Neutral antisite antimony on the aluminum sublattice (Sb_{Al}) (next to 1 As and 3 Sb) in Al₈P₃As₂Sb₃ (P3m1) (48-atom supercell) was studied in HSEsol, where its calculated largest energy gap near the Fermi level equals 1.016 eV and its calculated E_LUMO − E_HOMO equals 1.016 eV. B11 AgTi was studied in GGA-PBEsol, where its electronic DOS in a window of about ±0.4 eV centered on the Fermi energy equals 0.569 states/eV per atom. Cobalt incorporated on the silicon sublattice (Co_{Si}) (site 1 of 3) in ordered NiGe₀.₂₅Si₀.₇₅ (Pm) (on 1 of 12 sublattice sites) was studied in MACE-MPA-0 (machine-learned potential), where its ΔE_sub equals 1.8 eV. Within GGA-PBEsol, a (110) film of ScAg (roughly 7 Å in thickness, outermost Sc sites occupied by Zn) is found to have a work function φ of 4.2 eV. Within RPBE, CdLi₂SiGe₂ (R3m) is found to have an electronic DOS in a window of about ±0.4 eV centered on the Fermi energy of 0.224 states/eV per atom. Within vdW-DF-cx, a sheet of PbGe₃Se₄ (remark: doubtful) is found to have an electron affinity of 3.7 eV. Within r²SCAN, Sn₈AuIn (C222) is found to have an electronic DOS in a window of about ±0.4 eV centered on the Fermi energy of 0.395 states/eV per atom. an AlGa₂In₂As₅(11-20) slab (R3m) (8.4 Å thick film) was studied in GGA-PBE, where its mean nearest-neighbour distance equals 2.522 Å, its film thickness t from the outermost nuclear positions equals 7.274 Å and its closest atom–atom distance equals 2.456 Å. Within r²SCAN, arsenic incorporated on the silicon sublattice (As_{Si}) (next to 1 Si) in Ba₅Si₃ (P4/ncc) (on 1 of 12 sublattice sites) is found to have an electronic DOS in a window of about ±0.4 eV centered on the Fermi energy of 0.474 states/eV per atom. Within r2SCAN+D3(BJ), nitrogen incorporated on the oxygen sublattice (N_{O}) (site 4 of 4) in Ta₂MgO₆ (Pmn2₁) (on 1 of 24 sublattice sites) is found to have a calculated largest energy gap near the Fermi level of 1.480 eV and a calculated E_LUMO − E_HOMO of 1.252 eV. When undoped Ta2MgO6 (P42/mnm) is measured, the band gap is 4.28 eV (absorption edge in optical transmission). Within DFT-LDA, Al₂InTlBr₈ (P-1) (remark: doubtful) is found to have an electron effective mass of 0.77 m_e. Within SCAN, a hexagonal diamond Si(0001) slab (12.7 Å thick hydrogen-passivated film) is found to have a calculated band gap of 1.0 eV. Experimentally, bulk Si (4-layer polytype, P63/mmc) has a band gap of 1.2 eV (optical transmission). a Ga₂InN₃(0 1 0) slab (Cm) (5.0 Å thick film) was studied in PBE+D3(BJ), where its electron affinity equals 4.3 eV. A sheet of rhombohedral MoS₂ (N = 2 layers) was studied in r2SCAN+rVV10 (remark: doubtful), where its electron affinity equals 4.4 eV. Experimentally, MoS2 (P63/mmc) has an electron affinity of 4 eV. Within HSE06@PBE, Rb₂GeSe₃ (C2/m) is found to have a calculated largest energy gap near the Fermi level of 2.358 eV and a calculated E_LUMO − E_HOMO of 2.358 eV. Lead incorporated on the antimony sublattice (Pb_{Sb}) (next to 6 Se) in GeSb₂Se₂Te₂ (R3m) (on 1 of 8 sublattice sites) was studied in rVV10, where its lattice constant a equals 4.226 Å, its cell length c equals 40.62 Å, its ⟨d⟩ from the doped site to its 6 NNs equals 3.059 Å and its per-atom volume change ΔV/V_0 equals -0.077 %. The (10-10) surface of hexagonal ReB2 (P63/mmc) (5.0 Å film) was studied in GGA-PBE, where its electronic DOS in a window of about ±0.2 eV centered on the Fermi energy equals 0.326 states/eV per atom. Within GGA-PBE, a neutral fluorine monovacancy (V_{F}) (next to 2 Co and 1 Fe) in CoFeF₄ (Cmmm) (24-atom supercell) (remark: doubtful: the moment doesn't fit the electron count, so bands are partly filled on this k-mesh) is found to have a net spin magnetic moment per cell of 5.607 μB and a largest single-site spin moment (m_max) of 3.634 μB. Within RPBE, a neutral oxygen monovacancy (V_{O}) (site 2 of 5) in SiO₂ (C2) (36-atom cell, O-rich growth conditions) (remark: doubtful: it includes the strain energy of another functional's geometry) is found to have an energy of formation of 4.8 eV. an ordered Cd₀.₅Hg₀.₅S(1 0 0) slab (Pmn2₁) (4.2 Å thick film) was studied in DFT-LDA (remark: doubtful: it includes the strain energy of another functional's geometry), where its surface energy equals 0.4 J m-2. a ZrGeTe₄(1 1 0) slab (Cmc2₁) (7.7 Å thick film) was studied in r²SCAN, where its mean nearest-neighbour distance equals 2.715 Å, its film thickness t from the outermost nuclear positions equals 7.483 Å and its closest atom–atom distance equals 2.546 Å. A neutral germanium monovacancy (V_{Ge}) in ZnGeN₂ (R-3m) (28-atom supercell) was studied in HSE, where its calculated largest energy gap near the Fermi level equals 1.637 eV, its calculated E_LUMO − E_HOMO equals 0.000 eV, its net spin magnetic moment per cell equals 4 μB and its largest single-site spin moment (m_max) equals 0.340 μB. When undoped ZnGeN2 (Pna21) is measured, the band gap is 3.42 eV (powder). Within PET-OMAD-S (machine-learned potential), SnSi₄Ge₂C₃ (Cm) is found to have a Voigt–Reuss–Hill shear modulus of 75.69 GPa, a Young's modulus E in the Hill approximation of 189.3 GPa, an ω_max(Γ) of the simulation cell of 768.6 cm^-1, an E_mix (ref. SnSi₄Ge₅ and SnSi₄C₅, both Cm) of 228.2 meV atom⁻¹, a Poisson's ratio ν_H in the Hill approximation of 0.250 and a calculated Vickers hardness (empirical relation) of 11.43 GPa. Within MACE-MPA-0 (machine-learned potential), a CuLaOS(1 0 0) slab (P4/nmm) (6.0 Å thick film) is found to have a surface energy of 0.8 J m-2. Within HSE06@PBE, a wurtzite Si₀.₅Ge₀.₅(11-20) slab (7.9 Å thick hydrogen-passivated film) is found to have a calculated band gap of 2.3 eV. In experiments on Si0.5Ge0.5 (alloy, amorphous), the optical gap is 1.43 eV (film, hydrogenated a-Si,Ge:H, about 50 at.% Ge, magnetron sputtered, Tauc plot). Tin incorporated on the arsenic sublattice (Sn_{As}) in GaInAsSb (R3m) (+1.5% biaxial strain in the (0001) plane (indexed on the ordered cell), 1 in 7) was studied in DFT-LDA, where its lattice constant a equals 4.332 Å, its cell length c equals 21.17 Å, its ⟨d⟩ from the doped site to its 4 NNs equals 2.687 Å and its per-atom volume change ΔV/V_0 equals 0.967 %. Within PBE+U, TiCaO₃ (Imma) is found to have a mean atomic volume of 12 Å³/atom. In experiments on TiCaO3 (Pnma), the volume is 11.18 Å³/atom (298 K, diffraction). a TiZrSr₂O₆(1 0 0) slab (I4/m) (8.4 Å thick film) was studied in r2SCAN+D3(BJ), where its calculated band gap equals 3.4 eV. Within HSE, the (100) surface of In4GaAs5 (Imm2) (8.6 Å film) is found to have an ionization potential (IP) of 5.3 eV. A sheet of alpha-AgF₂ (Pbca) (N = 2 layers) was studied in r2SCAN+rVV10, where its electronic DOS in a window of about ±0.2 eV centered on the Fermi energy equals 0.516 states/eV per atom. a zinc-blende ZnS(1 1 0) slab (11.6 Å thick film) was studied in HSE06@PBE, where its calculated minimum vertical band gap equals 3.407 eV. In experiments on bulk ZnS (sphalerite, F-43m), the band gap is 3.6 eV (at Γ). Within DFT-LDA, the (110) surface of anatase-type ZrO2 (I41/amd) (4.2 Å film) is found to have a mean nearest-neighbour distance of 1.944 Å, a film thickness t from the outermost nuclear positions of 2.872 Å and a closest atom–atom distance of 1.904 Å.